Q: What does r2SCAN give for hexagonal Ti2TaAlC2 in P63mc?
A: The phonon resistivity ρph perpendicular to c at T = 300 K is 25.68 uOhm cm, the phonon-limited resistivity along the c axis at 300 K is 45.70 uOhm cm, the EPC constant λ is 0.272 and the mean free path of electrons at 300 K is 7.892 nm.

Q: What does r2SCAN give for monoclinic Ga4N3P in Cm (remark: without LO-TO splitting)?
A: The maximum zone-center phonon frequency (no LO-TO splitting) is 603 cm^-1.

Task: estimate the HSE06 result for tetragonal VCuZn6 in P4/mmm (remark: without LO-TO splitting).
Answer: maximum zone-center phonon frequency (no LO-TO splitting) 257 cm^-1

Q: What does HISS+SOC give for rhombohedral KRhSe2 in R3m?
A: The theoretical lowest direct bandgap is 2.394 eV.

Task: estimate the r2SCAN result for orthorhombic Mg2Cd2SeTe3 in Fmm2.
Answer: orientationally averaged effective hole mass (harmonic average) 0.395 mₑ, Hill shear modulus 14.56 GPa, polycrystalline Young's modulus (Hill) 39.14 GPa, Poisson's ratio (Hill) 0.344 and longitudinal sound velocity vl (polycrystalline) 3.614 km s⁻¹

Task: estimate the PBEsol result for Cu2Rh3Al5 in P4/mmm.
Answer: frequency of the lowest Γ-point optical mode (negative values denote imaginary frequencies) 77.74 cm^-1, phonon resistivity ρph perpendicular to c at T = 300 K 9.101 uOhm cm, phonon-limited resistivity along the c axis at 300 K 8.420 uOhm cm, EPC constant λ 0.253 and mean free path of electrons at 300 K 23.23 nm

Task: estimate the DD-r²SCANH result for γ-triphosphorus pentanitride in Imm2.
Answer: theoretical lowest direct bandgap 5.517 eV

Task: estimate the r2SCAN result for orthorhombic TaNbCN in Imm2.
Answer: EPC constant λ 0.867 and mean free path of electrons at 300 K 2.464 nm

Task: estimate the GFN1-xTB (tight binding) result for 2H-NbS2 in P63/mmc (remark: doubtful: it relaxed to a cell whose proportions differ from the given one's by over 8%).
Answer: mean atomic volume 16 Å³/atom

Q: What does r2SCAN give for enargite (Cu3AsS4) (-0.5% (100) biaxial strain) (remark: without LO-TO splitting)?
A: The maximum zone-center phonon frequency (no LO-TO splitting) is 352 cm^-1.

Q: What does HSE12s give for rhombohedral Ga5In2As4Sb3 in R3m?
A: The mean atomic volume is 27 Å³/atom.

Task: estimate the PET-OMat-S (machine-learned potential) result for cubic MgCu4In in F-43m.
Answer: frequency of the lowest Γ-point optical mode (negative values denote imaginary frequencies) 87.76 cm^-1

Task: estimate the WC result for orthorhombic V5Al in Cmmm (remark: doubtful: it includes the strain energy of another functional's geometry).
Answer: formation energy -0.1 eV atom⁻¹

Q: What does PBEsol give for orthorhombic ZrRhPdAg in Pmmm?
A: The formation energy is -0.6 eV atom⁻¹.

Task: estimate the MACE-MPA-0 (machine-learned potential) result for ScNbCr4 in F-43m.
Answer: Hill shear modulus 50.27 GPa, polycrystalline Young's modulus (Hill) 137.5 GPa, elastic modulus C11 220.7 GPa, elastic modulus C12 148.6 GPa, elastic modulus C44 62.81 GPa and Poisson's ratio (Hill) 0.367

Task: estimate the r2SCAN result for orthorhombic Li2H4O2BrI in Pmm2 (-0.5% strain applied along the [001] axis) (remark: without LO-TO splitting).
Answer: maximum zone-center phonon frequency (no LO-TO splitting) 3587 cm^-1

Q: What does PBEsol+D3(BJ) give for MgBeZnSe3 in P3m1?
A: The formation energy is -0.8 eV atom⁻¹.

Q: What does LDA give for Zr2MgAl in Pmmm (on the lattice of Zr2ZnAl)?
A: The theoretical E_gap is 0.0 eV.

Task: estimate the HSE06 result for CaLaPd in Cmcm.
Answer: electronic DOS in a window of about ±0.2 eV centered on the Fermi energy 0.684 states/eV per atom

Q: What does r2SCAN give for monoclinic Ag5H3F2 in C2/m?
A: The electronic DOS in a window of about ±0.2 eV centered on the Fermi energy is 0.092 states/eV per atom.

Task: estimate the PBEsol result for L10 VIr (remark: without LO-TO splitting).
Answer: maximum zone-center phonon frequency (no LO-TO splitting) 246 cm^-1

Task: estimate the PBEsol result for HfZrP2S2 in Imm2.
Answer: electronic DOS in a window of about ±0.2 eV centered on the Fermi energy 0.155 states/eV per atom, Hill shear modulus 83.58 GPa, polycrystalline Young's modulus (Hill) 205.8 GPa, Poisson's ratio (Hill) 0.231, longitudinal sound velocity vl (polycrystalline) 6.134 km s⁻¹ and transverse sound velocity vt of the polycrystalline aggregate 3.627 km s⁻¹

Task: estimate the optB88-vdW result for trigonal HfSnSSe3 in P3m1 (remark: doubtful: the gap is so narrow that the bands may be inverted).
Answer: effective mass of electrons 0.40 mₑ

Q: What does HISS+SOC give for trigonal TaNbSi3C5 in P3m1 (under 1.5 GPa pressure) (remark: doubtful: the average over energy may be far from the value at the Fermi level itself, and can even change the other way)?
A: The electronic DOS in a window of about ±0.2 eV centered on the Fermi energy is 0.235 states/eV per atom.

Q: What does r2SCAN give for cubic Pt7Au in Fm-3m?
A: The frequency of the lowest Γ-point optical mode (negative values denote imaginary frequencies) is 78.95 cm^-1.

Task: estimate the r2SCAN result for orthorhombic ordered Mg0.75Zn0.25O in Cmmm.
Answer: formation energy -2.7 eV atom⁻¹

Task: estimate the PET-OMat-S (machine-learned potential) result for MgHfN2 in I41/amd.
Answer: mean atomic volume 11 Å³/atom

Q: What does HSE06 give for full-Heusler MnCo2Ge (-4.5% (001) biaxial strain)?
A: The electronic DOS in a window of about ±0.2 eV centered on the Fermi energy is 0.338 states/eV per atom, the degree of spin polarisation around EF is -1.15 %, the largest atomic spin magnetic moment is 3.559 μB, the strain energy per atom is 39.14 meV atom⁻¹ and the avg. in-plane stress (+ = tension) is -12.90 GPa.
Experiment gives unstrained MnCo2Ge (Fm-3m) an ordered moment of 3.25 μB (for Mn, XMCD).

Task: estimate the r²SCAN+SOC result for YAlSi in I41md.
Answer: formation energy -0.7 eV atom⁻¹

Task: estimate the SevenNet-l3i5 (machine-learned potential) result for monoclinic Cs2OsO2F4 in C2/m.
Answer: Hill shear modulus 7.60 GPa, polycrystalline Young's modulus (Hill) 19.77 GPa, Poisson's ratio (Hill) 0.300, longitudinal sound velocity vl (polycrystalline) 2.266 km s⁻¹, transverse sound velocity vt of the polycrystalline aggregate 1.211 km s⁻¹ and θD from the mean sound velocity 148.2 K

Task: estimate the HSE06 result for tetragonal Zr2TiGa in P4/mmm.
Answer: theoretical E_gap 0.0 eV

Q: What does HSE06 give for rhombohedral thallium lead iodide in R-3 (remark: doubtful)?
A: The effective mass of electrons is 0.62 mₑ.